Calculated properties

In5Al2N7 (C2)
functional: PET-OMat-S (machine-learned potential)
volume: 14.3 Å³ per atom

Ti3SrBa2O9 (P4/mmm), -1.5% uniaxial strain along [100]
functional: rigid-ion Morse (force field)
volume: 12.5 Å³ per atom

1T-PtSe2 (P-3m1)
functional: LDA
volume: 19.2 Å³ per atom
lab value: volume = 20.18 Å³/atom (diffraction)

AlSc3YN5 (Cm), -0.5% biaxial strain in the (010) plane
functional: PET-OMat-S+D3(BJ) (machine-learned potential)
volume: 11.3 Å³ per atom

TaIrO4 (P21/c), at 15 GPa
functional: MACE-MPA-0 (machine-learned potential)
volume: 10.1 Å³ per atom

magnesite (MgCO3) (R-3c), +3.6% uniaxial strain along [11-20]
functional: PBE+D3
volume: 9.9 Å³ per atom
lab value: unstrained MgCO3 (R-3c): volume = 9.31 Å³/atom (297 K, diffraction)

trigonal lithium metaniobate
functional: LDA
volume: 10.2 Å³ per atom
lab value: volume = 10.62 Å³/atom (293 K, diffraction)

HfPbLa2O6 (R-3)
functional: GGA-PBEsol
volume: 16.0 Å³ per atom

Sn3Ge5 (P-43m)
functional: GGA-PBE
volume: 28.4 Å³ per atom

Na2YAuCl6 (Fm-3m), at 4 GPa
functional: PET-OMat-S (machine-learned potential)
volume: 27.0 Å³ per atom

BiY3O4Se2 (Amm2), -0.5% biaxial strain in the (010) plane
functional: r²SCAN+rVV10
volume: 17.5 Å³ per atom

Pd2LaSb2 (P4/nmm)
functional: MACE-MPA-0 (machine-learned potential)
volume: 23.3 Å³ per atom

In4O4SeS (P-6m2), -1% biaxial strain in the (0001) plane
functional: SevenNet-0 (machine-learned potential)
volume: 15.7 Å³ per atom

Al2RhRu (P4/mmm), +2% uniaxial strain along [110]
functional: MACE-MPA-0 (machine-learned potential)
volume: 13.7 Å³ per atom

Al3ScO6 (Cm)
functional: GGA-PBEsol
volume: 10.1 Å³ per atom

ZnHg2PbTe4 (Pmm2)
functional: GGA-PBEsol
volume: 35.3 Å³ per atom

monoclinic indium orthovanadate (C2/m)
functional: PET-MAD-S 1.6 (machine-learned potential)
volume: 13.8 Å³ per atom
lab value: InVO4 (Cmcm): volume = 13.53 Å³/atom (diffraction)

CdSnTe2 (R-3m), at 3 GPa
functional: PET-OMAD-S (machine-learned potential)
volume: 27.2 Å³ per atom

NaY2ScS4 (C2/m)
functional: GGA-PBE
volume: 20.5 Å³ per atom

Fe2CoPtB2 (Fmm2)
functional: LDA
volume: 9.3 Å³ per atom

h-Al2Ti, +2.4% uniaxial strain along [100]
functional: GGA-PBE
volume: 16.2 Å³ per atom
lab value: unstrained Al2Ti (Cmmm): volume = 16.09 Å³/atom (diffraction)

zirconium oxide sulfide (P-4m2)
functional: LDA
remark: doubtful: it relaxed to a cell whose proportions differ from the given one's by over 8%
volume: 17.8 Å³ per atom
lab value: ZrOS (P213): volume = 15.40 Å³/atom (diffraction)

MoVGeSi3 (Amm2)
functional: r²SCAN
volume: 13.4 Å³ per atom

GeCuPF (P4/mmm)
functional: PBE+D3(BJ)
volume: 14.7 Å³ per atom

CdK2F2Cl2 (P4/mmm)
functional: r²SCAN+D3(BJ)
volume: 25.1 Å³ per atom

tetragonal tungsten silicide
functional: GGA-PBEsol
volume: 13.4 Å³ per atom
lab value: volume = 13.48 Å³/atom (diffraction)

HgCs2S2 (Pbam), -1.2% biaxial strain in the (010) plane
functional: GGA-PBEsol
volume: 35.7 Å³ per atom

lithium metaaluminate (P6_3/mmc)
functional: GGA-PBE
volume: 10.0 Å³ per atom
lab value: LiAlO2 (P41212): volume = 10.43 Å³/atom (345 K, diffraction)

PtTaSe4 (C2/m), at 4 GPa
functional: PBE+D3(BJ)
volume: 20.1 Å³ per atom

ScYSb4 (Amm2), -3.6% biaxial strain in the (100) plane
functional: GGA-PBE
volume: 25.8 Å³ per atom

orthorhombic lanthanum orthotantalate, +1.5% biaxial strain in the (001) plane
functional: PET-MAD-S 1.6+D3(BJ) (machine-learned potential)
volume: 13.7 Å³ per atom
lab value: unstrained LaTaO4 (Cmc21): volume = 13.61 Å³/atom (diffraction)

β-sodium tetrahydridoborate (P4_2/nmc), started as P42/nmc
functional: GGA-PBE
volume: 9.3 Å³ per atom